{"compound": "LaYGa2", "space_group": "I4/mmm, No. 139", "method": "r2SCAN", "volume [Å³/atom]": 24.8}
{"compound": "La2ScInO6", "space_group": "P21/c, No. 14", "method": "MACE-MPA-0 (machine-learned potential)", "volume [Å³/atom]": 14.0}
{"compound": "Ta2TiMo5", "space_group": "Fmmm", "method": "PBEsol", "volume [Å³/atom]": 15.8}
{"compound": "Mg2Cd2HgTe5", "space_group": "Imm2, No. 44", "method": "HSE06", "volume [Å³/atom]": 34.7}
{"compound": "Sc4Ag2LiMg", "space_group": "Amm2, No. 38", "method": "PBEsol", "volume [Å³/atom]": 20.2}
{"compound": "Ti2WAl9", "space_group": "Fmmm", "method": "PBEsol", "volume [Å³/atom]": 15.2}
{"compound": "Ta2PtGe2", "space_group": "C2/m", "method": "PBEsol", "volume [Å³/atom]": 16.3}
{"compound": "cassiterite (tin(IV) oxide)", "observed": "volume = 11.92 Å³/atom (diffraction)", "method": "rigid-ion Morse (force field)", "volume [Å³/atom]": 12.0}